{"formula": "orthorhombic Lu2Cu2MgS5", "sg": "No. 63", "xc": "r2SCAN+rVV10", "magnetic moment [μB/atom]": 0.00}
{"formula": "hexagonal ZrNbMoMn3", "sg": "No. 186", "xc": "DFT (r2SCAN)", "density [g/cm³]": 7.77, "energy above competing phases [meV/atom]": 67, "cohesive energy [eV/atom]": 4.64, "states at Fermi level [per eV per atom]": 0.86}
{"formula": "orthorhombic Mn2Ga6P", "sg": "No. 18", "xc": "DFT (r2SCAN)", "density [g/cm³]": 6.21, "energy above competing phases [meV/atom]": 63, "cohesive energy [eV/atom]": 3.17, "states at Fermi level [per eV per atom]": 0.29}
{"formula": "Mg9CoPd2Au6", "sg": "P-31m", "xc": "DFT (r2SCAN)", "formation energy [eV/atom]": -0.55}
{"formula": "tetragonal Pb2S", "sg": "No. 129", "xc": "r2SCAN+rVV10", "density [g/cm³]": 8.90, "energy above competing phases [meV/atom]": 16, "cohesive energy [eV/atom]": 3.53, "states at Fermi level [per eV per atom]": 0.20}
{"formula": "WMn2B4", "sg": "Imm2", "xc": "DFT (r2SCAN)", "computed band gap [eV]": 0.00}
{"formula": "trigonal NaLi4Sc6Cr3O6(CO3)10", "sg": "No. 147", "xc": "DFT (r2SCAN)", "shear modulus [GPa]": 38, "Young's modulus [GPa]": 97}
{"formula": "monoclinic Fe3Sb2", "sg": "No. 12", "xc": "r2SCAN+rVV10", "remark": "the magnetic order is undecided", "magnetic moment [μB/atom]": 0.00}
{"formula": "monoclinic Mn13Pd7Zn", "sg": "No. 5", "xc": "DFT (r2SCAN)", "magnetic moment [μB/atom]": 0.00}
{"formula": "orthorhombic Co5Ir2Ga", "sg": "No. 65", "xc": "DFT (r2SCAN)", "formation energy [eV/atom]": -0.04}
{"formula": "triclinic CuVF4", "sg": "No. 1", "xc": "r2SCAN+U", "largest atomic moment [μB]": 1.54, "magnetisation [T]": 0.24, "size of the spin polarisation at Fermi level [%]": 84, "lead of parallel spins over the best other order [meV per magnetic atom]": -8}
{"formula": "tetragonal Bi2Mn2O3Se2", "sg": "No. 139", "xc": "hybrid DFT (HSE06)", "formation energy [eV/atom]": -1.13}
{"formula": "GaTi2SiN5", "sg": "P-1", "case": "no spin", "xc": "DFT (r2SCAN)", "formation energy [eV/atom]": -1.27}
{"formula": "CrAgAl2", "sg": "P4mm", "xc": "DFT (r2SCAN)", "largest atomic moment [μB]": 3.17, "magnetisation [T]": 0.00, "size of the spin polarisation at Fermi level [%]": 2, "lead of parallel spins over the best other order [meV per magnetic atom]": -186}
{"formula": "orthorhombic tungsten diselenide", "sg": "No. 62", "xc": "DFT (r2SCAN)", "volume [Å³/atom]": 22.6, "measured": "WSe2 (P63/mmc): volume 20.15 Å³/atom (diffraction)"}
{"formula": "rhombohedral Fe6UO12", "sg": "No. 148", "xc": "DFT (r2SCAN)", "bulk modulus [GPa]": 193}
{"formula": "monoclinic TiTcO4", "sg": "No. 12", "xc": "DFT (r2SCAN)", "magnetic moment [μB/atom]": 0.00}
{"formula": "orthorhombic BeBrF", "sg": "No. 57", "case": "(3 1 0) surface plane", "xc": "r2SCAN+rVV10", "surface energy [J/m2]": 0.10}
{"formula": "cubic V2TcO7", "sg": "No. 205", "xc": "hybrid DFT (HSE06)", "magnetic moment [μB/atom]": 0.00}
{"formula": "monoclinic Nb4Ni5Si3", "sg": "No. 11", "xc": "DFT (r2SCAN)", "volume [Å³/atom]": 12.9}
{"formula": "monoclinic Mo5N4", "sg": "No. 14", "xc": "PET-MAD, harmonic, on a structure that the potential relaxed and DFT didn't", "lowest optical phonon at Γ (negative if imaginary) by a learned potential [cm⁻¹]": 48, "highest phonon at Γ without the LO shift by a learned potential [cm⁻¹]": 582, "lowest phonon among the waves that double the cell (negative if imaginary) by a learned potential [cm⁻¹]": 25, "most imaginary phonon (negative, or 0 if there is none) by a learned potential [cm⁻¹]": 0, "top of the phonon spectrum by a learned potential [cm⁻¹]": 587, "mean phonon frequency by a learned potential [cm⁻¹]": 321}
{"formula": "Ga2WN4", "sg": "P3m1", "xc": "DFT (r2SCAN)", "density [g/cm³]": 7.77, "energy above competing phases [meV/atom]": 219, "cohesive energy [eV/atom]": 5.04, "states at Fermi level [per eV per atom]": 0.15}
{"formula": "monoclinic Fe4Ti3O12", "sg": "No. 12", "xc": "r2SCAN+U", "volume [Å³/atom]": 11.2}
{"formula": "L21 Co2HfAl", "case": "(1 1 0) surface plane", "xc": "DFT (r2SCAN)", "work function [eV]": 4.32}
{"formula": "MnGeTeO6", "sg": "P42nm", "xc": "r2SCAN+U+rVV10", "magnetic moment [μB/atom]": 0.00}
{"formula": "trigonal Hg3Cd4Te6I2", "sg": "No. 156", "xc": "DFT (r2SCAN)", "volume [Å³/atom]": 36.7}
{"formula": "tetragonal LiYVO4", "sg": "No. 113", "xc": "r2SCAN+U", "formation energy [eV/atom]": -3.01}
{"formula": "orthorhombic SrNbVO6", "sg": "No. 30", "xc": "DFT (r2SCAN)", "computed band gap [eV]": 2.72}
{"formula": "rhombohedral NbMn6Os3", "sg": "No. 155", "xc": "DFT (r2SCAN)", "density [g/cm³]": 10.69, "cohesive energy [eV/atom]": 5.10, "states at Fermi level [per eV per atom]": 0.605}
{"formula": "tetragonal CoInIrS4", "sg": "No. 91", "xc": "r2SCAN+rVV10", "largest atomic moment [μB]": 2.29, "magnetisation [T]": 0.00, "lead of parallel spins over the best other order [meV per magnetic atom]": -25}
{"formula": "triclinic CuMgOF2", "sg": "No. 1", "xc": "DFT (r2SCAN)", "computed band gap [eV]": 0.09}
{"formula": "orthorhombic Fe2SeS2", "sg": "No. 59", "xc": "r2SCAN+rVV10", "volume [Å³/atom]": 21.8}